Q: What does DD-r²SCANH give for InS (Pnnm) (-3% biaxial strain in the (010) plane) (remark: doubtful: the result may owe much to the strain of another method's geometry)?
A: The calculated band gap is 2.01 eV.
In the lab, unstrained InS (orthorhombic, Pnnm) shows a band gap of 2.07 eV (4.2 K).

Q: What does GGA-PBEsol give for Al3InAs4 (P-43m) (at 6 GPa) (remark: without LO-TO splitting)?
A: The highest zone-center phonon frequency is 392 cm⁻¹.

Q: What does MS-B86bl give for Ca2SiSe5 (Cm)?
A: The hole mass (harmonic mean over directions) is 0.733 m_e.

Task: estimate the MACE-MPA-0 (machine-learned potential) result for SrAuSb (P-6m2) (+1.6% uniaxial strain along [11-20]).
Answer: lowest optical phonon at the zone centre (negative if imaginary) 28.09 cm⁻¹

Task: estimate the DFT-LDA result for Pt2MoW (P4/mmm) (on the lattice of WMoRh2).
Answer: density of states within about 0.2 eV of the Fermi level 0.959 states/eV per atom and mean Fermi velocity 3.838 10⁵ m/s

Task: estimate the HSE result for WSc5YO12 (P1).
Answer: highest zone-centre vibration of the computed cell 853.5 cm⁻¹ and energy of mixing from Sc6WO12 and Y6WO12 in the R-3 structure 7.222 meV/atom

Task: estimate the PET-OMat-S (machine-learned potential) result for Co2WB4 (Immm).
Answer: bulk modulus 314 GPa

Q: What does r²SCAN give for ZnAu3Ag2 (P4/mmm)?
A: The lowest optical phonon at the zone centre (negative if imaginary) is 41.76 cm⁻¹.

Q: What does DFT-LDA give for AlScO3 (R-3)?
A: The formation energy is -3.67 eV per atom.

Q: What does GGA-PBEsol give for AlWO4 (Cmmm)?
A: The lowest optical phonon at the zone centre (negative if imaginary) is 150.3 cm⁻¹.

Q: What does r²SCAN+D4 give for In2GaAlN4 (P3m1) (remark: doubtful: it includes the strain energy of another functional's geometry)?
A: The formation energy is -0.60 eV per atom.

Task: estimate the rMS-RPBEl result for wurtzite BeO (+2% biaxial strain in the (10-10) plane).
Answer: volume 7.3 Å³ per atom
Experiment gives unstrained BeO (P63mc) a volume of 6.90 Å³/atom (diffraction).

Q: What does GGA-PBEsol give for zinc-blende InP (remark: without LO-TO splitting)?
A: The highest zone-center phonon frequency is 296 cm⁻¹.
Experimentally, it has a highest zone-centre phonon of 306.9 cm⁻¹ (zinc blende (B3), confocal micro-Raman).

Q: What does GGA-PBEsol give for In4RbI5 (I4/m) (remark: without LO-TO splitting)?
A: The highest zone-center phonon frequency is 112 cm⁻¹.

Task: estimate the r²SCAN result for V3WN4 (Cmm2).
Answer: density of states within about 0.2 eV of the Fermi level 0.324 states/eV per atom

Task: estimate the GGA-PBEsol result for CdTe (R3m).
Answer: volume 34.2 Å³ per atom
Experimentally, CdTe (F-43m) has a volume of 34.01 Å³/atom (diffraction).

Task: estimate the rVV10 result for PdNO2Br6 (Cmmm) (at 1.5 GPa).
Answer: volume 24.1 Å³ per atom

Task: estimate the r²SCAN+rVV10 result for NbF2Cl2 (P2/c) (at 4.5 GPa) (remark: without LO-TO splitting).
Answer: highest zone-center phonon frequency 537 cm⁻¹

Q: What does r²SCAN give for Cu3Ag3Al2 (P-62m)?
A: The volume is 14.5 Å³ per atom.

Task: estimate the PET-OMat-S (machine-learned potential) result for L12 Au3Ni.
Answer: volume 16.2 Å³ per atom

Task: estimate the GGA-PBEsol result for CuGaAl2 (Cmcm).
Answer: elastic Debye temperature 322.3 K

Q: What does HSEsol+SOC give for 2H-TaS2 (+3% uniaxial strain along [1-100], other dimensions held)?
A: The calculated band gap is 0.00 eV.

Q: What does GGA-PBEsol give for TaGaBa2O6 (Fm-3m)?
A: The shear modulus (Hill average) is 90.41 GPa, the Young's modulus (Hill average) is 230.3 GPa, the elastic constant C11 is 257.1 GPa, the elastic constant C12 is 125.5 GPa and the elastic constant C44 is 111.8 GPa.

Q: What does r²SCAN give for TiAg (Pmma)?
A: The lowest optical phonon at the zone centre (negative if imaginary) is 88.87 cm⁻¹.